Calculated properties

According to r²SCAN, ScInN$_2$ [I$\bar{4}$2d, #122] has a mean atomic volume of 15.1 Å3/atom.
According to SCAN, antifluorite dimagnesium plumbide has a mean atomic volume of 26.8 Å3/atom. In the lab, it shows a volume of 26.38 Å³/atom (293 K, diffraction).
According to PBE, GaAlSb$_2$ [P$\bar{4}$m2, #115] has a mean atomic volume of 30.0 Å3/atom.
At the PBEsol level, Mg2PI [R-3m] shows a mean atomic volume of 23.1 Å3/atom.
According to MACE-MPA-0 (machine-learned potential), TiMoCu$_2$ [P4mm, #99] has a mean atomic volume of 14.0 Å3/atom.
At the PET-OMAD-S (machine-learned potential) level, fluorite-type lutetium dihydride shows a mean atomic volume of 10.2 Å3/atom. As measured, it has a volume of 10.62 Å³/atom (diffraction).
According to PBEsol, RbO$_2$ (rubidium hyperoxide) [I4/mmm, #139] has a mean atomic volume of 18.8 Å3/atom. When it is measured, the volume is 21.23 Å³/atom (diffraction).
According to PBE, B2 cobalt monoaluminide has a mean atomic volume of 11.6 Å3/atom.
According to PET-OMat-S (machine-learned potential), B2 ScAg has a mean atomic volume of 20.3 Å3/atom. Experimentally, it has a volume of 19.86 Å³/atom (diffraction).
According to PBEsol, BaPb$_2$As$_2$ [P$\bar{3}$m1, #164] has a mean atomic volume of 31.7 Å3/atom.
According to WC, hexagonal diamond elemental silicon has a mean atomic volume of 20.0 Å3/atom. In the lab, Si (Fd-3m) shows a volume of 20.02 Å³/atom (diffraction).
At the PBE level, Ti$_2$Mo [P$\bar{3}$m1, #164] shows a mean atomic volume of 16.3 Å3/atom.
At the r²SCAN level, Mg$_4$SiGe [P4/mmm, #123] shows a mean atomic volume of 21.3 Å3/atom.
At the PBE level, AlZrC$_2$ [R$\bar{3}$m, #166] shows a mean atomic volume of 11.6 Å3/atom.
According to PET-OMAD-S+D3(BJ) (machine-learned potential), HgTe (mercury(II) telluride) [F$\bar{4}$3m, #216] (2 GPa) has a mean atomic volume of 32.1 Å3/atom. As measured, HgTe (F-43m) at ambient pressure has a volume of 34.01 Å³/atom (diffraction).
According to PBEsol, Nb$_2$CP [P6$_3$/mmc, #194] has a mean atomic volume of 13.3 Å3/atom.